## zircon-type ScPO4 (I41/amd), +0.75% uniaxial strain along [110]
GGA-PBEsol results
lowest optical-branch frequency at the BZ center (negative for an imaginary mode): 121.0 1/cm
average high-frequency dielectric constant: 3.837
orientationally averaged refractive index in the long-wavelength limit: 1.959

## Al6TaTi (No. 65), -3% equibiaxial strain in (010)
GGA-PBE results
electronic density of states near the Fermi level (within about 0.2 eV): 0.259 states/eV per atom
strain energy per atom: 29.28 meV/atom
mean in-plane normal stress in the tension-positive convention: -10.30 GPa

## t-Se, -0.5% equibiaxial strain in (0001)
vdW-DF-cx results
mean atomic volume: 25.2 Å3/atom
measured: unstrained Se (P3121): volume 26.10 Å³/atom (diffraction)

## Pt3In3Sn2 (Pmm2)
GGA-PBEsol results
remark: doubtful: it includes the strain energy of another functional's geometry
E_form: -0.15 eV/atom

## CdInAlO4 (R3m), +1.5% biaxial strain in the (0001) plane, other dimensions held
GGA-PBEsol results
remark: doubtful
average high-frequency dielectric constant: 4.734
orientationally averaged refractive index in the long-wavelength limit: 2.176

## GeSiO4 (No. 173)
rigid-ion Morse (force field) results
remark: doubtful
mean atomic volume: 18.9 Å3/atom

## Ti3HfCN3 (Amm2), +2.25% biaxial strain in the (100) plane, other dimensions held
r2SCAN meta-GGA results
electronic density of states near the Fermi level (within about 0.2 eV): 0.384 states/eV per atom

## NaHSeO4 (No. 14)
MACE-MPA-0+D3(BJ) (machine-learned potential) results
mean atomic volume: 13.3 Å3/atom
measured: volume 13.01 Å³/atom (diffraction)

## FeVN2 (No. 115)
GGA-PBEsol results
E_form: -0.64 eV/atom

## AlGa3In2As6 (No. 1)
PET-OMAD-S (machine-learned potential) results
mean atomic volume: 24.5 Å3/atom

## Ta3Si5 (No. 123), P = 15 GPa
PW91 results
electronic density of states near the Fermi level (within about 0.2 eV): 0.731 states/eV per atom

## Ti2WTa4C7 (No. 8)
GGA-PBE results
remark: doubtful: the average over energy may be far from the value at the Fermi level itself, and can even change the other way
electronic density of states near the Fermi level (within about 0.4 eV): 0.323 states/eV per atom

## otavite (CdCO3) (R-3c)
PBEsol+D3(BJ)-ATM results
remark: without LO-TO splitting
top zone-centre optical mode: 1393 1/cm
measured: highest zone-centre phonon 1393 cm⁻¹ (powder, Raman at ambient conditions)

## PbGeTi2O6 (No. 123), lattice fixed to that of PbGeHf2O6
PBE+U results
remark: doubtful
hole effective mass m_h* harmonically averaged over directions: 1.178 m_0

## Heusler FeCo2In (Fm-3m), +3% biaxial strain in the (001) plane
GGA-PBE results
net magnetization: 1.31 μB/atom

## ScTlF4 (No. 123)
PET-MAD-S 1.6 (machine-learned potential) results
lowest optical-branch frequency at the BZ center (negative for an imaginary mode): -53.56 1/cm

## ZnCdSn2O4 (No. 6)
GGA-PBE results
m_e*: 0.52 m_0

## NiCoGe2 (No. 26), uniaxial strain ∥ [010]: +0.5%
DFT-LDA results
electronic density of states near the Fermi level (within about 0.2 eV): 0.339 states/eV per atom
strain energy per atom: 0.169 meV/atom
uniaxial stress (tension positive): 0.759 GPa

## ZnMg2O3 (No. 123)
rev-vdW-DF2 results
calculated density: 2.892 g/cm3
average nearest-neighbour interatomic distance: 1.997 angstrom
lattice parameter along the a axis: 3.994 angstrom
lattice constant c: 11.66 angstrom
mean distance between the magnesium site and the 4 closest atoms: 1.997 angstrom

## InAlO3 (No. 161), +0.8% equibiaxial strain in (0001)
GGA-PBEsol results
strain perpendicular to the (0001) plane: -0.580 %

## cubic Co3O4, +2.4% (111) biaxial strain, out-of-plane dimension fixed
GGA-PBEsol results
average nearest-neighbour interatomic distance: 1.924 angstrom
minimum distance from O to its nearest neighbors: 1.923 angstrom
longest O–X distance (X = first-shell neighbor): 1.940 angstrom

## AuLi3O (No. 221)
GGA-PBEsol results
E_form: -1.17 eV/atom

## tetragonal RhTi
r2SCAN meta-GGA results
electronic density of states near the Fermi level (within about 0.2 eV): 1.134 states/eV per atom
mean magnitude of the group velocity on the Fermi surface: 3.751 10⁵ m/s

## SnCdO3 (No. 12), +2% equibiaxial strain in (010)
GGA-PBEsol results
remark: doubtful: the gap is so narrow that the bands may be inverted
m_e*: 0.11 m_0